layered Li2MnO3 (C2/m), +3% (001) biaxial strain / LDA / mh* (harmonic average over directions) 2.974 mₑ / largest single-site spin moment (m_max) 2.540 Bohr magnetons / energy difference ΔE with respect to the unstrained lattice 13.40 meV per atom / mean in-plane stress σ∥ (positive = tensile) 9.370 GPa; vs measured: unstrained Li2MnO3 (C2/m): ordered moment = 2.296 μB (single crystal, for Mn, 10 K, single-crystal neutron diffraction)
Si2GeO6 (C2), -3% (001) biaxial strain, out-of-plane dimension fixed / vdW-DF2 (remark: doubtful) / mh* (harmonic average over directions) 4.667 mₑ
SnGe2Te3 (Cm), -1% (100) biaxial strain / GGA-PBE (remark: doubtful: the gap is so narrow that the bands may be inverted) / mh* (harmonic average over directions) 0.087 mₑ
InGaAl3P5 (Imm2), at the lattice parameters of InGaAl3As5 / GGA-PBEsol / mh* (harmonic average over directions) 0.249 mₑ